Calculated properties

Crystal	Space group	Case	expt.	Theory	Remark	Highest zone-center phonon frequency [cm-1]
rock-salt YN	-	+0.5% (001) biaxial strain	-	DFT-r2SCAN	without LO-TO splitting	216
Au2ZnGeS4	I-42m	-	-	DFT-r2SCAN	without LO-TO splitting	355
ScHfMo4	No. 216	external pressure of 2.5 GPa	-	HISS	without LO-TO splitting	324
CoRh	No. 38	-	-	MACE-MPA-0 (machine-learned potential)	without LO-TO splitting	232
Ta3TiCN3	No. 6	-	-	PET-OMAD-S (machine-learned potential)	without LO-TO splitting	670
ScZrAuZn	No. 99	-	-	DFT-PBEsol	without LO-TO splitting	225
Al3P2As	No. 44	-	-	GFN1-xTB (tight binding)	without LO-TO splitting	402
HfSiO4	No. 141	+2% (100) biaxial strain	unstrained HfSiO4 (I41/amd): highest zone-centre phonon = 1018 cm⁻¹ (Raman spectroscopy)	DFT-r2SCAN	without LO-TO splitting	986